Computed values

| Compound | Space group | Case | Functional | Remark | Result | measured |
|---|---|---|---|---|---|---|
| Pd3Zn | I4/mmm, No. 139 | - | r²SCAN | - | density of states within about 0.2 eV of the Fermi level 0.729 states/eV per atom; mean Fermi velocity 2.991 10⁵ m/s | - |
| K3NbS4 | I-43m | - | AM05 | - | mean electronic relative permittivity 3.935; long-wavelength refractive index (mean over directions) 1.984; birefringence (extraordinary less ordinary index) 0.000 | - |
| Sr2CuO3 | Immm | - | PBEsol | without LO-TO splitting | highest zone-center phonon frequency 525 cm-1 | - |
| In2SbSe | P4/mmm, No. 123 | - | WC | - | lowest optical phonon at the zone centre (negative if imaginary) 15.89 cm⁻¹ | - |
| NbZr2Zn3 | P4/mmm, No. 123 | - | SOGGA | - | volume 16.9 Å³/atom | - |
| Ga3P2Sb | P-4m2 | - | WC | - | calculated band gap 0.43 eV | Ga3P2Sb (alloy, F-43m): band gap 1.7 eV (film, spectroscopic ellipsometry) |
| Sn6PbSi3 | R3m | on the lattice of Sn6GeSi3 | PBEsol | - | calculated band gap 0.00 eV | - |
| AuAg2 | C2/m | -2.25% biaxial strain in the (001) plane, other dimensions held | r²SCAN | without LO-TO splitting | highest zone-center phonon frequency 180 cm-1 | - |